{"compound": "hexagonal CoPdAs", "space_group": "P-62m", "method": "r2SCAN meta-GGA", "volume [Å³ per atom]": 13}
{"compound": "cubic MgTi2Se4", "space_group": "Fd-3m", "method": "r2SCAN meta-GGA", "volume [Å³ per atom]": 23}
{"compound": "triclinic Ba3Si4B4O17", "space_group": "P-1", "method": "r2SCAN meta-GGA", "volume [Å³ per atom]": 12}
{"compound": "rhombohedral ThTa4C5", "space_group": "R-3m", "system": "non-spin-polarized", "method": "r2SCAN meta-GGA", "volume [Å³ per atom]": 12}
{"compound": "InAl4P5", "space_group": "C2", "method": "r2SCANh", "volume [Å³ per atom]": 21}
{"compound": "GdPt4Si2", "space_group": "Cmmm", "method": "GGA-PBE", "volume [Å³ per atom]": 17}
{"compound": "tetragonal PaRuSbAs", "space_group": "P4/nmm", "method": "r2SCAN meta-GGA", "volume [Å³ per atom]": 21}
{"compound": "cubic Mn3Ni8Sb5", "space_group": "Pm-3m", "method": "r2SCAN meta-GGA", "volume [Å³ per atom]": 15}
{"compound": "ThSi2-type BaGe2", "space_group": "I41/amd", "experiment": "volume = 27.93 Å³/atom (diffraction)", "method": "r2SCAN meta-GGA", "volume [Å³ per atom]": 28}
{"compound": "ZrIBr", "space_group": "Pmma", "method": "r2SCAN+D4", "volume [Å³ per atom]": 29}
{"compound": "orthorhombic Na4SiO4", "space_group": "Cmcm", "experiment": "Na4SiO4 (P-1): volume = 12.71 Å³/atom (diffraction)", "method": "HSE06 hybrid DFT", "volume [Å³ per atom]": 13}
{"compound": "La5Ge3As", "space_group": "P63/mcm", "method": "r2SCAN meta-GGA", "volume [Å³ per atom]": 30}
{"compound": "monoclinic Sr4PbO5", "space_group": "C2/m", "method": "r2SCAN+rVV10", "volume [Å³ per atom]": 17}
{"compound": "cubic Cr4GeS8", "space_group": "F-43m", "method": "r2SCAN meta-GGA", "volume [Å³ per atom]": 18}
{"compound": "monoclinic Mn2O3", "space_group": "C2/m", "experiment": "Mn2O3 (Ia-3): volume = 10.45 Å³/atom (diffraction)", "method": "r2SCAN+U+rVV10", "volume [Å³ per atom]": 11}
{"compound": "orthorhombic LiNiWCl6", "space_group": "P222_1", "method": "r2SCAN+U+rVV10", "volume [Å³ per atom]": 22}